First-principles data

[r2SCAN+U] CuNiF4 (Pc): bulk modulus = 101 GPa
[r2SCAN+U] CsV(SO4)2 (No. 147): bulk modulus = 30 GPa
[r2SCAN+rVV10] C22H18CuLu2N2O18 (No. 2): bulk modulus = 22 GPa
[r2SCAN] Sr2DyNbO6 (No. 14): bulk modulus = 150 GPa
[r2SCAN] Y2Cu4ZnGe3 (No. 115): bulk modulus = 111 GPa
[r2SCAN+rVV10] BaSr2Ga2 (Cmc21): bulk modulus = 19 GPa
[r2SCAN] Ca2ZrTiN4 (P2/m): bulk modulus = 182 GPa
[r2SCAN] ScTiAu6 (No. 25): bulk modulus = 148 GPa
[r2SCAN] PrOs2B2 (No. 70): bulk modulus = 204 GPa
[r2SCAN+rVV10] Ba6OSe3S2 (C2/m): bulk modulus = 45 GPa
[r2SCAN+rVV10] tellurium trioxide (TeO3) (No. 12): bulk modulus = 61 GPa
[r2SCAN] LaAl (Pbcm): bulk modulus = 55 GPa
[r2SCAN] Li3Au (No. 225): bulk modulus = 36 GPa
[r2SCAN] Na6HF5 (No. 12): bulk modulus = 48 GPa
[r2SCAN] Pd2TaAl (P4/mmm): bulk modulus = 199 GPa
[r2SCAN] Cu2ZnSiSe2S2 (Fmm2): bulk modulus = 79 GPa
[r2SCAN+U] CoMn2Ti3(PO4)6 (No. 1): bulk modulus = 129 GPa
[r2SCAN] lead metagermanate (PbGeO3) (No. 221): bulk modulus = 193 GPa [experiment: bulk modulus = 196 GPa (powder, Birch-Murnaghan fit to diamond-anvil-cell P-V data)]
[r2SCAN] PrY3S6 (P21/m): bulk modulus = 76 GPa
[r2SCAN+rVV10] Hf2Zr3P2Te4 (No. 166): bulk modulus = 62 GPa
[r2SCAN] YScAs (No. 139): bulk modulus = 80 GPa
[r2SCAN+rVV10] C12H19NO4 (No. 4): bulk modulus = 17 GPa
[r2SCAN] SnV4O12 (No. 5): bulk modulus = 45 GPa
[r2SCAN+U] cotunnite-type MnF2 (Pnma): bulk modulus = 85 GPa [experiment: MnF2 (P42/mnm): bulk modulus = 88.3 GPa (single crystal, Voigt-Reuss-Hill average of measured single-crystal constants)]